crystal  space group  case  measured  theory  average volume per atom [A^3/atom]
Co4Pt3Ni  Immm  -  -  PBEsol  12.3
Ca4 O10 Zr3  I4/mmm, no. 139  -  -  mBEEF  14.1
In1 P1 Pd2 Zr2  I-42d, no. 122  +2.25% (100) biaxial strain  -  PET-MAD-S 1.6 (machine-learned potential)  20.2
CaZrO3  Cmcm  -  CaZrO3 (Pm-3m): volume 12.99 Å³/atom (diffraction)  PBEsol  12.9
Al4 In1 Ir5  P4/mmm, no. 123  -  -  r2SCAN  14.1
Al5 W1  R32, no. 155  -2% (10-10) biaxial strain  -  PBEsol  14.8
MoRhCo6  P4/mmm  -  -  OFR2  11.2
Mg2 S1 Te3 Zn2  R3m, no. 160  -  -  PET-OMAD-S (machine-learned potential)  28.0
C3 Mo1 Si1 Ti1  P3m1, no. 156  -  -  PET-OMat-S (machine-learned potential)  12.2
Co6 Nb1 Ti5  Immm, no. 71  -  -  HSE06  12.8
Ru3 V5  P4/mmm, no. 123  +2.25% (001) biaxial strain  -  HSE06  13.4
TaFeB2  Pnma  -  -  PET-OMat-S (machine-learned potential)  9.7
Sn2 Te1  Cmcm, no. 63  -  -  PET-OMat-S (machine-learned potential)  29.5
Au2 La3  P4/mbm, no. 127  -  -  PET-OMAD-S (machine-learned potential)  28.3
Ir1 Mo2 Pt5  Amm2, no. 38  -1% (001) biaxial strain  -  PBEsol  14.7
Mn2B3  P63/mmc  -  -  HISS  7.6
CuCr2Se4  Fd-3m  -1.5% uniaxial strain along [111]  unstrained CuCr2Se4 (Fd-3m): volume 19.72 Å³/atom (293 K, diffraction)  PET-OMat-S (machine-learned potential)  20.0
Fe1 Pd1 Zr2  P4/mmm, no. 123  parallel spins  -  PBEsol  16.8
zinc-blende SiGe  -  -  -  PBEsol  21.5
cerium gallate (CeGaO3)  R-3c, no. 167  -  -  r2SCAN  11.7
C8H9NSe  P-1, no. 2  at p = 0.5 GPa  -  HSE06+D3(BJ)  9.9
C18H10Cl2O2Se2  P2_1/c, no. 14  -  -  r²SCAN+D4  11.5
Al1 As1 In1 P1  P3m1, no. 156  -  -  PET-OMat-S (machine-learned potential)  24.9
Al6As5Sb  P3m1  -  -  GFN1-xTB (tight binding)  22.3
Ba3Sr2CaPd3Ag3  C2  -2% biaxial strain in the (100) plane  -  MACE-MPA-0 (machine-learned potential)  30.6
CSi5  C222  -  -  MACE-MPA-0 (machine-learned potential)  16.3
As2 Ca4 Cd1 Mg1 P2  Cm, no. 8  +1% (001) biaxial strain  -  PBEsol  24.2
Cr1 Cu3  I4/mmm, no. 139  -  -  r²SCAN+rVV10  12.2
Cu2 Fe1 Pd4 Pt2  Imm2, no. 44  -  -  PBEsol  13.8
Au2 In1 Ni1  I4/mmm, no. 139  -  -  r2SCAN  16.4
GdInS2  R-3m  -  -  r2SCAN  26.3
mercury(II) selenide (HgSe)  P4_2/mnm, no. 136  -  HgSe (F-43m): volume 28.15 Å³/atom (diffraction)  PBEsol+D3(BJ)  29.7